First-principles data

Q: What does rev-vdW-DF2 give for monoclinic Al3B5N8 [Pm, No. 6]?
A: The calculated band gap is 2.16 eV.

Q: What does GGA-PBE give for rhombohedral ScTaC2 [R-3m, No. 166] (ε_biax = +1.6% in the (0001) plane, all other strains zero)?
A: The calculated band gap is 0.00 eV.

Task: estimate the GGA-PBE result for FeCo2 [P-3m1].
Answer: calculated band gap 0.00 eV

Task: estimate the PBEsol+U result for orthorhombic TaVO5 [Pmn21, No. 31].
Answer: calculated band gap 1.68 eV

Q: What does DFT-LDA give for tetragonal RuCoAl2 [P4/mmm, No. 123] ((001) in-plane biaxial strain of -2.4%)?
A: The calculated band gap is 0.00 eV.

Task: estimate the DFT-LDA result for monoclinic Ti2VCN2 [C2/m, No. 12] ((100) in-plane biaxial strain of -0.5%).
Answer: calculated band gap 0.00 eV

Task: estimate the HSE06@PBE result for InAl3O6 [Cm] (+1% biaxial strain in the (001) plane).
Answer: calculated band gap 4.74 eV

Task: estimate the HSE result for tetragonal Ge3HfSn2O9 [P4mm, No. 99].
Answer: calculated band gap 2.75 eV

Q: What does HSE give for trigonal MgGeN2 [P3m1, No. 156] ((0001) in-plane biaxial strain of +1.6%)?
A: The calculated band gap is 1.25 eV.
In experiments on MgGeN2 (Pna21), the band gap is 4.28 eV (film, optical transmittance).

Q: What does BLYP give for hexagonal TiMn2 [P63/mmc, No. 194]?
A: The calculated band gap is 0.00 eV.

Q: What does PBE0@PBE give for monoclinic InGaAl2O6 [Cm, No. 8]?
A: The calculated band gap is 5.23 eV.

Task: estimate the DFT-LDA result for h-BN [P63/mmc, No. 194] (uniaxial strain ∥ [1-100]: -2.4%, transverse dimensions constant).
Answer: calculated band gap 3.50 eV
Experimentally, unstrained BN (hexagonal, P63/mmc) has a band gap of 5.9 eV.